Task: estimate the r²SCAN result for the Ge3SSeTe (010) surface (Cm) (5.9 Å thick film) (remark: doubtful: it includes the strain energy of another functional's geometry).
Answer: surface energy 0.31 J/m2

Q: What does r²SCAN0 give for Be(In) in InGaZnO4 (R3m) (sublattice concentration 1/4)?
A: The calculated widest gap near the Fermi level is 2.913 eV, the calculated gap between filled and empty levels is 0.000 eV, the net spin moment of the cell is 1 μB and the largest spin moment on one atom is 0.276 μB.
When undoped InGaZnO4 (R-3m) is measured, the band gap is 3.27 eV (powder, optical gap).

Task: estimate the optB88-vdW result for the (010) surface of Sc2Pt2Ga3Al (Cm) (4.2 Å film).
Answer: work function 4.55 eV

Task: estimate the r²SCAN result for Zn(Mg) in Mg2NiCu3 (R-3m) (sublattice concentration 1/8).
Answer: lattice constant a 4.830 Å, lattice constant c 12.06 Å, mean distance from the doped site to its 16 nearest neighbours 2.861 Å and change in volume per atom -1.182 %

Task: estimate the HSE06 result for Hg substituting for In in In2Te3 (I41md) (1 in 12).
Answer: calculated widest gap near the Fermi level 1.719 eV and calculated gap between filled and empty levels 0.000 eV
In the lab, undoped In2Te3 (F-43m) shows a band gap of 1.2 eV.

Q: What does r²SCAN give for ZnCN2 (R-3m)?
A: The volume is 10.6 Å³/atom.
In experiments on ZnCN2 (I-42d), the volume is 13.16 Å³/atom (293 K, diffraction).

Q: What does HSE06 give for P(Ge) (site 1 of 2) in Ge3Si5 (I-42m) (sublattice concentration 1/12) (remark: doubtful: it includes the strain energy of another functional's geometry)?
A: The substitution energy is 0.53 eV.

Q: What does r²SCAN give for a neutral Pd-on-Co antisite (next to 2 Co, 4 Fe and 6 Pd) in Fe3Co2Pd4Ni3 (Pmm2) (48-atom cell)?
A: The density of states within about 0.4 eV of the Fermi level is 0.567 states/eV per atom, the spin polarisation near the Fermi level is -52.29 %, the net spin moment of the cell is 65.7 μB and the largest spin moment on one atom is 3.387 μB.

Q: What does HSE06+D3(BJ) give for TiSn4S8Se2 (C2/m)?
A: The calculated band gap is 0.89 eV.

Task: estimate the LDA result for the Pd2Se3 (0001) surface (R-3c) (10.9 Å thick film).
Answer: work function 5.42 eV

Q: What does PBEsol give for VIr5 (Amm2)?
A: The volume is 13.8 Å³/atom.

Task: estimate the rVV10 result for Mo3VSe8 (Imm2).
Answer: lattice constant a 3.359 Å, lattice constant b 25.90 Å and lattice constant c 5.830 Å

Q: What does PBEsol give for neutral V(Ni) (next to 4 Mn and 8 Ni) in CrMnNi6 (P4/mmm) (32 atoms per supercell, pure elements as reference)?
A: The formation energy is 1.94 eV.

Q: What does PBEsol give for SrAlGaS4 (I222)?
A: The static dielectric constant is 9.8.

Task: estimate the LDA result for the (001) surface of Ge2Si (C2) (12.1 Å film, hydrogen-capped).
Answer: ionization energy 4.83 eV

Task: estimate the rVV10 result for a sheet of TaSe2 (R-3m) (2-layer).
Answer: work function 4.83 eV
Experiment gives TaSe2 (P63/mmc) a work function of 5.5 eV (film, 4 layers, in-situ ultraviolet photoemission).